First-principles data

* RbPb2PBr2 (space group P-6m2), -1% biaxial strain in the (0001) plane: PBE (remark: without LO-TO splitting) highest-frequency Γ mode without LO–TO splitting 208 1/cm
* Ga3P2As (space group P3m1), -1.6% biaxial strain in the (0001) plane: GW (G0W0@PBE) computed energy band gap 1.7 eV
* HfVRe (space group Imma), +2% uniaxial strain along [100], other dimensions held: PBEsol electronic density of states near the Fermi level (within about 0.2 eV) 0.514 states/eV per atom, E(ε) − E(0) 5.842 meV/atom, applied uniaxial stress (σ > 0 for tension) 6.002 GPa
* ordered AgI0.5Br0.5 (space group P4/mmm): PBE energy relative to the ordered P4/nmm structure 1.768 meV/atom
* InGaO3 (space group R32): LDA computed energy band gap 1.5 eV; vs experimental value: InGaO3 (β-Ga2O3 type, C2/m): band gap = 3.3 eV (approximate)
* Cs2MnO3 (space group Cmce): PBE+U net magnetization 0.5 μB/atom
* ordered Co2Si0.75Ge0.25 (space group Pm): PBE net magnetization 0.3 μB/atom
* SnSiS2Se2, two-dimensional crystal: PBEsol a 3.541 angstrom, cell parameter along the b axis 6.182 angstrom, mean nearest-neighbour distance 2.429 angstrom, distance between the outermost atomic planes 2.949 angstrom, shortest Sn–neighbor distance in the first coordination shell 2.562 angstrom, longest Sn–X distance (X = first-shell neighbor) 2.652 angstrom
* Ag2NiGeO4 (space group Pmm2), +2% biaxial strain in the (001) plane: PET-OMat-S (machine-learned potential) (remark: doubtful: it relaxed to a cell whose proportions differ from the given one's by over 8%) cell volume per atom 12 A^3/atom
* Hf3ZrS6Se2 (space group Pm), +3% biaxial strain in the (001) plane: HSE06 computed minimum direct band gap 1.539 eV
* AlCu (space group P4/mmm): PBEsol cell volume per atom 13 A^3/atom; vs experimental value: AlCu (C2/m): volume = 14.03 Å³/atom (diffraction)
* HfPtSi (space group F-43m), +1% uniaxial strain along [001]: PET-OMAD-S+D3(BJ) (machine-learned potential) E(ε) − E(0) 0.820 meV/atom, applied uniaxial stress (σ > 0 for tension) 1.448 GPa
* ordered In0.5Ga0.5Se (space group Cm): rev-vdW-DF2 cell volume per atom 27 A^3/atom
* Sn3C2Ge (space group P3m1): LDA electronic density of states near the Fermi level (within about 0.4 eV) 0.215 states/eV per atom
* CdMnO2 (space group P3m1): PBEsol net magnetization 1.2 μB/atom
* NbWTi2O8 (space group Cm), +1% biaxial strain in the (001) plane: r2SCAN longest Ti–X distance (X = first-shell neighbor) 2.198 angstrom, out-of-plane strain normal to (001) -0.527 %
* BiGaSeTe2, two-dimensional crystal: PBE0@PBE E_vac − E_CBM 3.9 eV
* CuCr2Se4 (space group Fd-3m): PBEsol cell volume per atom 19 A^3/atom; vs experimental value: volume = 19.72 Å³/atom (293 K, diffraction)
* CaMgH4 (space group P21/m), -2.25% biaxial strain in the (010) plane, other dimensions held: PET-OMat-S (machine-learned potential) E(ε) − E(0) 3.322 meV/atom, average in-plane stress (σ_xx + σ_yy)/2 (tensile > 0) -2.297 GPa
* MgCuCrO4 (space group Pnma): PBE+U formation energy from the elements -1.9 eV per atom
* TiNbO4 (space group I41/a): r2SCAN electronic density of states near the Fermi level (within about 0.4 eV) 0.598 states/eV per atom
* Sn3S5Se (space group Cm), +0.75% shear strain between [100] and [010]: PET-OMat-S+D3(BJ) (machine-learned potential) E(ε) − E(0) 0.077 meV/atom, τ 0.130 GPa
* Ba3ZrHf2O9 (space group Cmmm), on the lattice of Ba3ZrTi2O9: PBEsol computed minimum direct band gap 3.514 eV
* GaBAs2 (space group P-6m2): LDA formation energy from the elements 0.7 eV per atom
* Co (space group Im-3m): PBE cell volume per atom 11 A^3/atom; vs experimental value: Co (Fm-3m): volume = 11.13 Å³/atom (diffraction)
* Sr3As4 (space group Fdd2): PBEsol computed energy band gap 0.5 eV
* Al3PAs2 (space group I-4m2): LDA (remark: doubtful) conduction-band effective mass 0.31 m_e
* Ir2Pd (space group I4/mmm), -3% uniaxial strain along [001]: PBE cell volume per atom 15 A^3/atom
* Al4PSb3 (space group Pmm2): WC computed energy band gap 0.5 eV
* MnPtAgGa (space group F-43m): PW91 net magnetization 1.0 μB/atom
* ordered Cd0.5Zn0.5Te (space group P3m1), -1% biaxial strain in the (0001) plane: GLLB-SC reciprocal of the direction-averaged inverse hole effective mass 0.239 m_e
* Cs3Cl2Br (space group Immm), -3.6% uniaxial strain along [100]: PBEsol cell volume per atom 42 A^3/atom